First-principles data

WC run on In₂Ca₃Ge₄ in #12 finished: volume per atom = 24.0 Å^3/atom
PET-OMAD-S (machine-learned potential) run on InAg in #191 finished: volume per atom = 22.1 Å^3/atom
WC run on In₃BP₄ in #38 finished: volume per atom = 22.0 Å^3/atom
r²SCAN+D4 run on beta-acetonitrile (C₂H₃N), pressure: 2 GPa finished: volume per atom = 8.5 Å^3/atom; vs measured: C2H3N (Cmc21) at ambient pressure: volume = 10.74 Å³/atom (206 K, diffraction)
DFT (PBEsol) run on Al₃CoRh₂ in #65 finished: volume per atom = 12.7 Å^3/atom
PET-OMAD-S (machine-learned potential) run on AlSc₂CSn in #123 finished: volume per atom = 16.6 Å^3/atom
CHGNet 0.3.0 (machine-learned potential) run on C40 TaSi₂ in #181, (0001) plane strained biaxially by -0.75% finished: volume per atom = 14.5 Å^3/atom; vs measured: unstrained TaSi2 (P6422): volume = 14.47 Å³/atom (diffraction)
SevenNet-0 (machine-learned potential) run on Zn₂BaO₃ in #71 finished: volume per atom = 13.9 Å^3/atom